First-principles data

Experiment gives Al2O3 (R-3c) a volume of 8.53 Å³/atom (diffraction). We ran SCAN+rVV10 on Al2O3 (space group R3m) and found that its V/N is 8.9 Å³/atom.